Computed values

We ran DFT (PBE) on monoclinic HNaO₅Sn₂ (Cm, monoclinic) and found that its crystallographic density Dx is 4.598 g/cm^3, its average nearest-neighbor distance is 1.840 Å, its lattice parameter along the a axis is 19.44 Å, its b-axis length is 3.921 Å, its unit-cell parameter c is 3.261 Å and its angle between the a and c axes of the conventional cell is 97.41 degrees.
When wurtzite AsIn (P6₃mc, hexagonal) is calculated with DFT (PBE), the crystallographic density Dx is 5.317 g/cm^3, the average nearest-neighbor distance is 2.678 Å, the lattice parameter along the a axis is 4.367 Å, the unit-cell parameter c is 7.174 Å and the average of the 4 shortest interatomic distances from the As site is 2.680 Å. In experiments on AsIn (P63mc), a = 4.274 Å (wurtzite). In experiments on AsIn (sphalerite, F-43m), the density is 5.71 g/cm³.
When L10 FeNi (P4/mmm) is calculated with DFT (PBE), the crystallographic density Dx is 8.362 g/cm^3, the average nearest-neighbor distance is 2.520 Å, the lattice parameter along the a axis is 2.520 Å, the unit-cell parameter c is 3.581 Å and the smallest separation between any nickel atom and another atom is 2.520 Å. As measured, it has a = 2.533, c = 3.582 Å (tetrataenite, tetraauricupride type, primitive tetragonal cell, Z=1). As measured, FeNi (tetrataenite, P4/mmm) has a density of 8.275 g/cm³ (calculated from cell).
We ran DFT (PBE) on face-centered cubic Cu and found that its crystallographic density Dx is 8.747 g/cm^3, its average nearest-neighbor distance is 2.574 Å, its lattice parameter along the a axis is 3.641 Å and its smallest separation between any copper atom and another atom is 2.574 Å. In the lab, it shows a density of 8.96 g/cm³ (cubic, 298 K) and a = 3.615 Å (fcc).
We ran rev-vdW-DF2 on trigonal NbS₃SeTi (P3m1, trigonal) and found that its crystallographic density Dx is 4.424 g/cm^3, its average nearest-neighbor distance is 2.477 Å, its lattice parameter along the a axis is 3.363 Å, its unit-cell parameter c is 24.22 Å and its average of the 6 shortest interatomic distances from the Nb site is 2.511 Å.
When hexagonal MoNbSe₄ (P6̄m2, hexagonal) is calculated with PBE+D3(BJ), the crystallographic density Dx is 6.873 g/cm^3, the average nearest-neighbor distance is 2.558 Å, the lattice parameter along the a axis is 3.347 Å, the unit-cell parameter c is 12.57 Å and the average of the 6 shortest interatomic distances from the Nb site is 2.578 Å.
We ran DFT (PBEsol) on cubic O₃PbZr (Pm3̄m, cubic) and found that its crystallographic density Dx is 8.104 g/cm^3, its average nearest-neighbor distance is 2.242 Å, its lattice parameter along the a axis is 4.140 Å and its average of the 6 shortest interatomic distances from the Zr site is 2.070 Å. In the lab, O3PbZr (Pm-3m) shows a density of 7.9826 g/cm³ (cubic perovskite, 520 K, X-ray density from lattice constant) and a = 4.161 Å (cubic perovskite, 520 K).
When cubic PbTiO3 (Pm-3m) is calculated with DFT (r2SCAN), the crystallographic density Dx is 8.259 g/cm^3, the average nearest-neighbor distance is 2.131 Å, the lattice parameter along the a axis is 3.935 Å and the average of the 6 shortest interatomic distances from the Ti site is 1.968 Å. When it is measured, a = 3.964 Å (cubic perovskite, cubic phase). When PbTiO3 (perovskite, P4mm) is measured, the density is 8.014 g/cm³ (from unit-cell volume).
We ran DFT (PBEsol) on hexagonal CrN₂Nb (P6̄m2, hexagonal) (spins alternating (10-10) planes) and found that its crystallographic density Dx is 7.643 g/cm^3 and its average nearest-neighbor distance is 2.092 Å.
When Cd4Sb2O (I4/mmm) is calculated with DFT (PBEsol), the crystallographic density Dx is 7.532 g/cm^3, the average nearest-neighbor distance is 2.460 Å, the lattice parameter along the a axis is 4.695 Å, the unit-cell parameter c is 14.19 Å and the mean first-shell distance at the Cd site is 2.338 Å.
We ran DFT (PBEsol) on rhombohedral LaO₃Y (R3̄c, rhombohedral) and found that its crystallographic density Dx is 6.061 g/cm^3, its average nearest-neighbor distance is 2.244 Å, its lattice parameter along the a axis is 6.017 Å, its unit-cell parameter c is 14.46 Å and its average of the 6 shortest interatomic distances from the Y site is 2.231 Å.
We ran DFT (PBEsol) on cubic Nb (Im3̄m, cubic) and found that its crystallographic density Dx is 8.852 g/cm^3, its average nearest-neighbor distance is 2.829 Å, its lattice parameter along the a axis is 3.267 Å and its average of the 8 shortest interatomic distances from the Nb site is 2.829 Å. Experiment gives Nb (Im-3m) a density of 8.55 g/cm³ (annealed sheet) and a = 3.295 Å (bcc (A2)).
We ran DFT (PBE) on B2 RuAl (Pm-3m) (-2.4% uniaxial strain along [001]) and found that its crystallographic density Dx is 7.919 g/cm^3, its average nearest-neighbor distance is 2.594 Å, its shortest Ru–neighbor distance in the first coordination shell is 2.594 Å, its longest Ru bond length in the first coordination shell is 2.594 Å and its average Poisson strain is 0.779 %. When unstrained RuAl (CsCl type (B2), Pm-3m) is measured, the density is 7.87 g/cm³ (theoretical density).
We ran PBE+D3(BJ) on GaBNP (P-6m2) and found that its crystallographic density Dx is 3.513 g/cm^3, its average nearest-neighbor distance is 1.848 Å, its lattice parameter along the a axis is 3.202 Å, its unit-cell parameter c is 6.684 Å and its average of the 3 shortest interatomic distances from the Ga site is 1.848 Å.
We ran DFT (PBE) on rhombohedral C₄Hf₃Zr (R3̄m, rhombohedral) and found that its crystallographic density Dx is 11.05 g/cm^3, its average nearest-neighbor distance is 2.328 Å, its lattice parameter along the a axis is 3.297 Å, its unit-cell parameter c is 32.31 Å and its average of the 6 shortest interatomic distances from the Hf site is 2.326 Å.
When LiScF4 (R-3m) is calculated with DFT (PBE), the crystallographic density Dx is 3.080 g/cm^3, the average nearest-neighbor distance is 2.124 Å, the lattice parameter along the a axis is 3.723 Å, the unit-cell parameter c is 17.23 Å and the average of the 2 shortest interatomic distances from the Sc site is 2.000 Å.
We ran DFT (r2SCAN) on tetragonal BaGe₂O₆Pb (P4/mmm, tetragonal) and found that its crystallographic density Dx is 8.333 g/cm^3, its average nearest-neighbor distance is 2.091 Å, its lattice parameter along the a axis is 3.882 Å, its unit-cell parameter c is 7.747 Å and its average of the 6 shortest interatomic distances from the Ge site is 1.939 Å.
When monoclinic GeLi₅P₃ (C2/c, monoclinic) is calculated with DFT (PBE), the crystallographic density Dx is 2.215 g/cm^3, the average nearest-neighbor distance is 2.448 Å, the lattice parameter along the a axis is 12.99 Å, the b-axis length is 5.848 Å, the unit-cell parameter c is 8.323 Å and the angle between the a and c axes of the conventional cell is 108.3 degrees. When GeLi5P3 (CaF2 type, Fm-3m) is measured, the density is 2.18 g/cm³ (X-ray density).
When monoclinic PdRuSi₂ (P2₁, monoclinic) is calculated with DFT (r2SCAN), the crystallographic density Dx is 8.258 g/cm^3, the average nearest-neighbor distance is 2.455 Å, the lattice parameter along the a axis is 4.730 Å, the b-axis length is 4.727 Å, the unit-cell parameter c is 4.744 Å and the angle between the a and c axes of the conventional cell is 91.77 degrees.
We ran rev-vdW-DF2 on TiZrTe4 (P2/m) and found that its crystallographic density Dx is 6.387 g/cm^3, its average nearest-neighbor distance is 2.810 Å, its lattice parameter along the a axis is 6.580 Å, its b-axis length is 3.837 Å, its unit-cell parameter c is 6.688 Å and its angle between the a and c axes of the conventional cell is 90.11 degrees. In experiments on it, c = 6.55 Å (X-ray diffraction, on the paper's own axes).
When HfZrTi2N4 (Cmme) is calculated with DFT (r2SCAN), the crystallographic density Dx is 8.138 g/cm^3, the average nearest-neighbor distance is 2.176 Å, the lattice parameter along the a axis is 6.245 Å, the b-axis length is 8.835 Å and the unit-cell parameter c is 6.235 Å.
When Ca6GaN5 (P63/mcm) is calculated with DFT (PBE), the crystallographic density Dx is 2.982 g/cm^3, the average nearest-neighbor distance is 2.239 Å, the lattice parameter along the a axis is 6.328 Å, the unit-cell parameter c is 12.21 Å and the average of the 3 shortest interatomic distances from the Ca site is 2.423 Å. As measured, it has a = 6.28, c = 12.2 Å.
We ran DFT (r2SCAN) on tetragonal FNb₄O₅Tl (P4/mmm, tetragonal) and found that its crystallographic density Dx is 7.585 g/cm^3, its average nearest-neighbor distance is 2.178 Å, its lattice parameter along the a axis is 4.168 Å, its unit-cell parameter c is 8.505 Å and its average of the 12 shortest interatomic distances from the Tl site is 2.983 Å.
We ran DFT (PBEsol) on rhombohedral Br₃Cs₂I₃S (R3m, rhombohedral) and found that its crystallographic density Dx is 4.659 g/cm^3, its average nearest-neighbor distance is 2.876 Å, its lattice parameter along the a axis is 7.763 Å, its unit-cell parameter c is 18.81 Å and its average of the 6 shortest interatomic distances from the S site is 2.609 Å.